{"compound": "Cu4Sb4Se3STe4", "space_group": "No. 6", "system": "-1% biaxial strain in the (001) plane", "method": "r2SCAN+D3(BJ)", "lattice constant a [Å]": 7.070, "lattice constant b [Å]": 4.091, "lattice constant c [Å]": 13.90, "density [g/cm³]": 6.372, "mean distance to the nearest neighbour [Å]": 2.651, "shortest distance from Te to its first shell of neighbours [Å]": 2.579}
{"compound": "SiCoGe", "space_group": "No. 62", "system": "-2% uniaxial strain along [010]", "method": "r2SCAN meta-GGA", "lattice constant a [Å]": 7.134, "lattice constant b [Å]": 3.699, "lattice constant c [Å]": 6.331, "density [g/cm³]": 6.347, "mean distance to the nearest neighbour [Å]": 2.300, "shortest distance from Co to its first shell of neighbours [Å]": 2.247}
{"compound": "W4Mo3", "space_group": "No. 139", "system": "-1% uniaxial strain along [110]", "method": "r2SCAN meta-GGA", "lattice constant a [Å]": 3.155, "lattice constant c [Å]": 22.20, "density [g/cm³]": 15.38, "mean distance to the nearest neighbour [Å]": 2.723, "shortest distance from W to its first shell of neighbours [Å]": 2.723, "longest distance from W to its first shell of neighbours [Å]": 2.753}
{"compound": "Ag5Sn2", "space_group": "No. 2", "method": "r2SCAN meta-GGA", "lattice constant a [Å]": 5.128, "lattice constant b [Å]": 5.139, "lattice constant c [Å]": 5.432, "density [g/cm³]": 9.488, "mean distance to the nearest neighbour [Å]": 2.908, "shortest distance from Ag to its first shell of neighbours [Å]": 2.868}
{"compound": "PdCo3GeSi3", "space_group": "R3", "system": "at 10 GPa", "method": "r2SCAN meta-GGA", "lattice constant a [Å]": 6.284, "lattice constant c [Å]": 7.898, "density [g/cm³]": 8.117, "mean distance to the nearest neighbour [Å]": 2.320, "shortest distance from Pd to its first shell of neighbours [Å]": 2.398, "longest distance from Pd to its first shell of neighbours [Å]": 2.780}
{"compound": "Rb2NbBr2I4", "space_group": "No. 12", "system": "+1% uniaxial strain along [100]", "method": "r2SCAN meta-GGA", "lattice constant a [Å]": 10.53, "lattice constant b [Å]": 11.75, "lattice constant c [Å]": 7.780, "density [g/cm³]": 4.358, "mean distance to the nearest neighbour [Å]": 2.916, "shortest distance from Nb to its first shell of neighbours [Å]": 2.548}
{"compound": "CrFePt6", "space_group": "P4/mmm", "system": "-1.6% biaxial strain in the (110) plane", "method": "r2SCAN meta-GGA", "lattice constant a [Å]": 5.515, "lattice constant c [Å]": 3.842, "density [g/cm³]": 18.18, "mean distance to the nearest neighbour [Å]": 2.712, "shortest distance from Pt to its first shell of neighbours [Å]": 2.711, "longest distance from Pt to its first shell of neighbours [Å]": 2.777}
{"compound": "Hf4ZrSe8Te2", "space_group": "P3m1", "system": "at 8 GPa", "method": "r2SCAN+rVV10", "lattice constant a [Å]": 3.659, "lattice constant c [Å]": 29.26, "density [g/cm³]": 8.280, "mean distance to the nearest neighbour [Å]": 2.649, "shortest distance from Hf to its first shell of neighbours [Å]": 2.603, "longest distance from Hf to its first shell of neighbours [Å]": 2.823}
{"compound": "V3Ag", "space_group": "No. 221", "method": "r2SCAN meta-GGA", "lattice constant a [Å]": 3.854, "density [g/cm³]": 7.563, "mean distance to the nearest neighbour [Å]": 2.725, "shortest distance from V to its first shell of neighbours [Å]": 2.725, "longest distance from V to its first shell of neighbours [Å]": 2.725}
{"compound": "ScHfZrTi5", "space_group": "No. 38", "method": "r2SCAN meta-GGA", "lattice constant a [Å]": 4.775, "lattice constant b [Å]": 6.148, "lattice constant c [Å]": 10.61, "density [g/cm³]": 5.907, "mean distance to the nearest neighbour [Å]": 2.947}
{"compound": "Cd2SnS3", "space_group": "P-3m1", "method": "GGA-PBEsol", "lattice constant a [Å]": 3.915, "lattice constant c [Å]": 9.514, "density [g/cm³]": 5.781, "mean distance to the nearest neighbour [Å]": 2.742}
{"compound": "GeSn3TeSe3", "space_group": "Amm2", "method": "r2SCAN meta-GGA", "lattice constant a [Å]": 4.198, "lattice constant b [Å]": 12.08, "lattice constant c [Å]": 8.810, "density [g/cm³]": 5.896, "mean distance to the nearest neighbour [Å]": 2.823}
{"compound": "Ag4Cd2SiGeS8", "space_group": "No. 6", "system": "+2% biaxial strain in the (001) plane", "method": "HSE06 hybrid DFT", "lattice constant a [Å]": 6.766, "lattice constant b [Å]": 7.920, "lattice constant c [Å]": 6.946, "density [g/cm³]": 4.521, "mean distance to the nearest neighbour [Å]": 2.322, "shortest distance from Si to its first shell of neighbours [Å]": 2.129}
{"compound": "1T-NbTe2", "space_group": "No. 164", "system": "-1.6% uniaxial strain along [11-20]", "method": "r2SCAN+D3(BJ)", "lattice constant a [Å]": 3.683, "lattice constant c [Å]": 6.896, "density [g/cm³]": 7.207, "mean distance to the nearest neighbour [Å]": 2.790, "shortest distance from Nb to its first shell of neighbours [Å]": 2.790, "longest distance from Nb to its first shell of neighbours [Å]": 2.799, "experimental value": "NbTe2 (P-3m1): a = 3.66 Å (nanostructure); unstrained NbTe2 (C2/m): density = 7.6 g/cm³"}
{"compound": "ThCuPO", "space_group": "No. 129", "system": "+2% biaxial strain in the (110) plane", "method": "r2SCAN meta-GGA", "lattice constant a [Å]": 3.903, "lattice constant c [Å]": 8.472, "density [g/cm³]": 8.819, "mean distance to the nearest neighbour [Å]": 2.408, "shortest distance from P to its first shell of neighbours [Å]": 2.417, "longest distance from P to its first shell of neighbours [Å]": 2.417, "experimental value": "unstrained ThCuPO (P4/nmm): a = 3.894 Å"}
{"compound": "Ca2Ni6Cu3Ag", "space_group": "No. 44", "method": "r2SCAN meta-GGA", "lattice constant a [Å]": 4.956, "lattice constant b [Å]": 8.091, "lattice constant c [Å]": 8.589, "density [g/cm³]": 7.047, "mean distance to the nearest neighbour [Å]": 2.500, "shortest distance from Ca to its first shell of neighbours [Å]": 2.824}